Simulation summary

formula	space group	system	method	remark	result	expt.
cobalt metagermanate (CoGeO3)	No. 63	lattice fixed to that of MnGeO3	DFT (PBEsol)	-	DOS within ~0.2 eV of EF 0.339 states/eV per atom; spin polarisation in the vicinity of the Fermi level -99.94 %; largest on-site spin moment 2.542 μ_B	unstrained CoGeO3 (C2/c): ordered moment 2.86 μB (single crystal, for Co, 3 K, single-crystal neutron diffraction)
Cu7In	No. 225	-	DFT (PBEsol)	-	DOS within ~0.2 eV of EF 0.243 states/eV per atom	-
6R-tantalum disulfide	No. 160	uniaxial strain ε = -0.8% along [1-100]	r2SCAN+D3(BJ)	-	DOS within ~0.2 eV of EF 0.556 states/eV per atom; E_strain 0.743 meV/atom; uniaxial stress (tension positive) -1.513 GPa	-
NaRhF6	R-3	+1% biaxial strain in the (0001) plane	WC	-	DOS within ~0.2 eV of EF 0.857 states/eV per atom; spin polarisation in the vicinity of the Fermi level -99.98 %; largest on-site spin moment 1.114 μ_B	-
Au3Sn4	No. 12	-	OFR2	-	DOS within ~0.2 eV of EF 0.375 states/eV per atom	-
Ru9Al	No. 187	lattice fixed to that of Ru9Co	N12	-	DOS within ~0.2 eV of EF 0.788 states/eV per atom	-
Ge2Se3	No. 148	-	rev-vdW-DF2	-	DOS within ~0.2 eV of EF 0.614 states/eV per atom	-
C40 TiSi2	P6222	at 4.5 GPa	HLE17	-	DOS within ~0.2 eV of EF 0.428 states/eV per atom	-
Ni7Si	Fm-3m	-	WC	-	DOS within ~0.2 eV of EF 1.319 states/eV per atom; spin polarisation in the vicinity of the Fermi level -57.25 %; largest on-site spin moment 0.503 μ_B	-
ScAuSn	P-6m2	-	WC	-	DOS within ~0.2 eV of EF 0.518 states/eV per atom; ⟨vF⟩ 4.948 10⁵ m/s	-
La2VNiO6	No. 148	biaxial ε∥ = -0.5%, (0001) plane	DFT (PBEsol)	not the ground state	DOS within ~0.2 eV of EF 0.584 states/eV per atom; spin polarisation in the vicinity of the Fermi level 44.43 %; largest on-site spin moment 1.357 μ_B; E_strain 0.660 meV/atom; mean biaxial stress (tension positive) -1.496 GPa	-
ordered Hf0.5Zr0.5Ag2	No. 71	-	vdW-DF3-opt1	-	DOS within ~0.2 eV of EF 0.664 states/eV per atom	-
SrRh4P3	No. 123	-	rSCAN	-	DOS within ~0.2 eV of EF 0.328 states/eV per atom	-
RhAgCu5Al	No. 25	+3.38% shear deformation between [010] and [001]	r2SCAN meta-GGA	-	DOS within ~0.2 eV of EF 0.376 states/eV per atom; E_strain 2.322 meV/atom; shear stress σs 1.730 GPa	-
Hf3InO	No. 63	biaxial ε∥ = -3%, (001) plane	r2SCAN meta-GGA	-	DOS within ~0.2 eV of EF 0.411 states/eV per atom; E_strain 31.88 meV/atom; mean biaxial stress (tension positive) -10.44 GPa	-
MgTaCo6	No. 123	-	r2SCAN meta-GGA	-	DOS within ~0.2 eV of EF 0.487 states/eV per atom; spin polarisation in the vicinity of the Fermi level -76.83 %; modulus of rigidity (Hill average) 76.86 GPa; E_VRH 201.9 GPa; elastic constant C11 224.4 GPa; elastic constant C12 182.2 GPa	-
MgLa2	No. 139	-	HSE06 hybrid DFT	-	DOS within ~0.2 eV of EF 0.885 states/eV per atom; ⟨vF⟩ 4.547 10⁵ m/s	-
Pd2Cu2Ag3	No. 8	biaxial ε∥ = +3%, (010) plane	DFT (PBEsol)	-	DOS within ~0.2 eV of EF 0.308 states/eV per atom; E_strain 4.510 meV/atom; mean biaxial stress (tension positive) 1.231 GPa	-
V3CP	No. 63	biaxial ε∥ = +1%, (001) plane	DFT (PBEsol)	-	DOS within ~0.2 eV of EF 0.739 states/eV per atom; E_strain 2.150 meV/atom; mean biaxial stress (tension positive) 3.339 GPa	-
BaNbAs2	No. 166	lattice fixed to that of BaNbP2	r2SCAN meta-GGA	-	DOS within ~0.2 eV of EF 0.582 states/eV per atom; ⟨vF⟩ 3.858 10⁵ m/s	-
YAgCuPb	No. 216	-	HSE12s	-	DOS within ~0.2 eV of EF 0.268 states/eV per atom; ⟨vF⟩ 9.912 10⁵ m/s	-
In3Se	No. 44	-	r2SCAN meta-GGA	-	DOS within ~0.2 eV of EF 0.312 states/eV per atom; ⟨vF⟩ 9.213 10⁵ m/s	-
TiMo	No. 12	-	optPBE-vdW	-	DOS within ~0.2 eV of EF 1.303 states/eV per atom	-
Cd3SeTe2	No. 139	-	DFT (PBEsol)	-	DOS within ~0.2 eV of EF 0.386 states/eV per atom	-